Calculated properties

[DFT (LDA)] PbSe, (110)-oriented film, thickness ~15 Å, Cd replacing the outermost Pb atoms (remark: doubtful: the gap is so narrow that the bands may be crossed or inverted): computed band gap = 0.1 eV
[HSE06@PBE] HfO2 (Pca21), (100) surface, 10.4 Å film: computed band gap = 5.9 eV [experiment: bulk HfO2 (phase not stated): band gap = 5.68 eV (approximate value)]
[DFT-r2SCAN] PdSeS (Pca21), (100) surface, 11.4 Å film: computed band gap = 0.0 eV [experiment: bulk PdSeS (PdS2 type): band gap = 0.65 eV]
[HSE06@PBE] wurtzite CdTe(10-10), 8.1 Å thick film: computed band gap = 2.0 eV [experiment: CdTe (wurtzite, P63mc): band gap = 1.53 eV (nanostructure, micro-photoluminescence)]
[GLLB-SC] BiSbSeTe2 (R3m), freestanding sheet, 2-layer slab: computed band gap = 0.8 eV
[DFT-PBEsol] SnGe2Si3P6, freestanding sheet: computed band gap = 1.5 eV
[DFT-PBEsol] TiSi(110) (Fm-3m), 7.1 Å thick film: computed band gap = 0.0 eV [experiment: bulk TiSi (Pnma): band gap = 0 eV (metallic, no gap)]
[HSE06@PBE] Ga2AlInS6 (R3): computed band gap = 2.0 eV